Computed values

Q: What does DFT-PBE give for orthorhombic MgNiF₄ in Cmmm, orthorhombic?
A: The a-axis lattice constant is 6.631 Å, the unit-cell parameter b is 6.680 Å, the c is 3.109 Å, the ρ_calc is 3.834 g/cm³, the nearest-neighbor distance averaged over all atoms is 2.021 Å and the shortest interatomic distance is 2.019 Å.

Task: estimate the rev-vdW-DF2 result for orthorhombic GeS in Pnma, orthorhombic.
Answer: a-axis lattice constant 10.60 Å, unit-cell parameter b 3.688 Å, c 4.270 Å, ρ_calc 4.168 g/cm³, nearest-neighbor distance averaged over all atoms 2.457 Å and average layer spacing d_avg 5.297 Å
Experimentally, it has a = 10.481, b = 3.646, c = 4.299 Å (diffraction, on the paper's own axes) and a density of 4.24 g/cm³ (orthorhombic, single crystal, calculated from X-ray cell).